crystal, symmetry, case, method, remark, volume [Å3/atom], observed
CoNiB2, "Pmn2_1, orthorhombic", -, PET-OMat-S (machine-learned potential), -, 8, -
sulfur, "P3_221, trigonal", biaxially strained by -0.75% in the (0001) plane, PET-OMAD-S+D3(BJ) (machine-learned potential), -, 20, unstrained S (Fddd): volume 25.32 Å³/atom (diffraction)
A15 V3Al, -, -, CHGNet 0.3.0 (machine-learned potential), -, 14, -
PbF2, Fm-3m, -1.2% biaxial strain in the (001) plane, GGA-PBEsol, -, 16, unstrained PbF2 (Fm-3m): volume 17.46 Å³/atom (diffraction)
SnGe2Te3, "P4/mmm, tetragonal", 4 GPa, PET-OMat-S (machine-learned potential), -, 27, -
CrTaTe4, P2/m, -, rev-vdW-DF2, -, 27, -
PtPdNi2, "Pmmm, orthorhombic", -, GGA-PBE, -, 13, -
γ′-Fe4C, "Pm-3m, cubic", "ε_[111] = +1.5%, uniaxial", GGA-PBE, -, 11, -
SnWO5, "Pmn2_1, orthorhombic", -, GGA-PBEsol, -, 14, -
SrZn2Sb2, P-3m1, -, SevenNet-0 (machine-learned potential), -, 28, volume 27.06 Å³/atom (diffraction)
diphosphorus triselenide, "P2_1/c, monoclinic", "ε_[100] = -1.2%, uniaxial", PBE+D3(BJ), -, 24, -
Sc2V2PtCu, "P4/mmm, tetragonal", 4 GPa, GGA-PBEsol, -, 15, -
GaAlP2, P3m1, -, GGA-PBE, -, 21, -
GaSBr, "Pmmn, orthorhombic", "ε_[010] = -1.2%, uniaxial", revPBE+D3, -, 23, -
HfZrS4, "P-3m1, trigonal", -, DFT-LDA, -, 21, -
PtNiSi, P3m1, -, GGA-PBE, -, 14, -
Mg5HgS6, "P3m1, trigonal", -, DFT-LDA, -, 23, -
Mn3CoCu2Al6, "P4/mmm, tetragonal", 20 GPa, SevenNet-0 (machine-learned potential), -, 11, -
KLaHf2O6, "I-42m, tetragonal", "ε_[001] = +3%, uniaxial", MACE-MPA-0+D3(BJ) (machine-learned potential), -, 14, -
CuAu-ordered GaAlAs2, P-4m2, -, PET-MAD-S 1.6 (machine-learned potential), -, 23, -
TaCr5N6, "P-6m2, hexagonal", biaxially strained by -1.5% in the (0001) plane, GGA-PBE, -, 8, -
NiCoSi4, "R-3m, rhombohedral", -, GGA-PBE, -, 13, -
In3GaAs2Bi2, "P-4m2, tetragonal", -, MACE-MPA-0+D3(BJ) (machine-learned potential), -, 32, -
scandium aluminate, "I4/mcm, tetragonal", 16 GPa, GGA-PBEsol, -, 9, ScAlO3 (Pnma) at ambient pressure: volume 9.30 Å³/atom (diffraction)
Ga2AlN2P, "P3m1, trigonal", -, r2SCAN meta-GGA, -, 14, -
CsLiNb2O6, "P4/mmm, tetragonal", -, GGA-PBEsol, -, 13, -
Mg2TiSiO6, "R3, rhombohedral", -, PET-OMat-S (machine-learned potential), -, 10, -
Hf2Ni2Al, "P4/mbm, tetragonal", biaxially strained by -0.8% in the (001) plane, PET-MAD-S 1.6 (machine-learned potential), -, 16, -
HfPtSe4, "P2/m, monoclinic", biaxially strained by +2.4% in the (100) plane, PBE+D3(BJ), -, 23, -
SrTaNb2O6, Amm2, -, PET-MAD-S 1.6 (machine-learned potential), -, 13, -
Pt2SnSi, "Pmc2_1, orthorhombic", -, GGA-PBEsol, -, 17, -
B2NP, "Pmm2, orthorhombic", -, GFN1-xTB (tight binding), doubtful, 12, -